Simulation summary

GeMn2V in Fm-3m, no. 225
functional: DFT (r2SCAN)
bulk modulus: 109 GPa

B4MnNb2SiV5 in Imm2, no. 44
functional: DFT (r2SCAN)
bulk modulus: 192 GPa

Nb3Te4V2 in C2/m, no. 12
functional: DFT (r2SCAN)
bulk modulus: 55 GPa

C6Co3ThY5 in Imm2, no. 44
functional: DFT (r2SCAN)
bulk modulus: 117 GPa

Zn2CoMnO4 in Pm
functional: r²SCAN+U
bulk modulus: 140 GPa

Co2Si in Pnma, no. 62
functional: DFT (r2SCAN)
bulk modulus: 237 GPa

La3Mn2O14Os3 in C2, no. 5
functional: r²SCAN+U
bulk modulus: 163 GPa

CaO6V2 in Pbcn, no. 60
functional: r²SCAN+rVV10
bulk modulus: 118 GPa
experiment: CaO6V2 (C2/m): bulk modulus = 49.1 GPa (powder, high-pressure synchrotron X-ray diffraction)

Mg3O8V2 in Cmce, no. 64
functional: DFT (r2SCAN)
bulk modulus: 120 GPa

pyrophanite (MnO3Ti)
functional: r²SCAN+U
bulk modulus: 176 GPa
experiment: bulk modulus = 170 GPa

TcCo3 in P63/mmc
functional: DFT (r2SCAN)
bulk modulus: 225 GPa

SrLaFeReO6 in P4/mmm
functional: r²SCAN+U
bulk modulus: 187 GPa

CrNb12O10 in I4mm, no. 107
functional: DFT (r2SCAN)
bulk modulus: 224 GPa

Fe4PdRu3 in P-6m2, no. 187
functional: DFT (r2SCAN)
bulk modulus: 196 GPa

Fe2MnV4 in P4/mmm, no. 123
functional: DFT (r2SCAN)
bulk modulus: 101 GPa

Cd3IrO6 in R-3
functional: DFT (r2SCAN)
bulk modulus: 137 GPa

La2MoO6 in P-3m1, no. 164
functional: DFT (r2SCAN)
bulk modulus: 172 GPa

Al14CuFe7 in P4/mmm, no. 123
functional: DFT (r2SCAN)
bulk modulus: 127 GPa

BMn2Tc in Pnma, no. 62
functional: DFT (r2SCAN)
bulk modulus: 177 GPa

BeNiSi in Cmce, no. 64
functional: DFT (r2SCAN)
bulk modulus: 143 GPa

B54Li8Mo9Nb8W in P31m, no. 157
functional: DFT (r2SCAN)
bulk modulus: 262 GPa

Ir4Mn9Pd7 in P4/m, no. 83
functional: DFT (r2SCAN)
bulk modulus: 166 GPa

ThCoSn in P4/nmm
functional: DFT (r2SCAN)
bulk modulus: 79 GPa

S2SeTh3 in Immm, no. 71
functional: DFT (r2SCAN)
bulk modulus: 117 GPa

Bi2Sb2S3 in R-3m
functional: r²SCAN+rVV10
bulk modulus: 36 GPa

Cl6NiRu in R3, no. 146
functional: r²SCAN+U+rVV10
bulk modulus: 22 GPa

Al2Fe4ScTa in P4/mmm, no. 123
functional: DFT (r2SCAN)
bulk modulus: 120 GPa

VMnB in Cmcm
functional: DFT (r2SCAN)
bulk modulus: 159 GPa

TeS5 in C2
functional: r²SCAN+rVV10
bulk modulus: 18 GPa

AlO3V in P-1, no. 2
functional: r²SCAN+U
bulk modulus: 189 GPa

MgMo2N4Zn in Pm, no. 6
functional: DFT (r2SCAN)
bulk modulus: 267 GPa

FeHfPd3Sb4Sc3 in R3m, no. 160
functional: r²SCAN+rVV10
bulk modulus: 115 GPa